First-principles data

According to PBE+D3(BJ), ZnCdO2 [P3m1, #156] (ε_biax = -1.5% in the (0001) plane) has an energy relative to the unstrained cell of 3.174 meV/atom and a mean in-plane stress, positive in tension of -2.088 GPa.
At the r²SCAN level, tetragonal strontium acetylide ([110] axis strained uniaxially by -3%) shows a volume of 18.7 Å³/atom. Experiment gives unstrained SrC2 (I4/mmm) a volume of 19.09 Å³/atom (diffraction).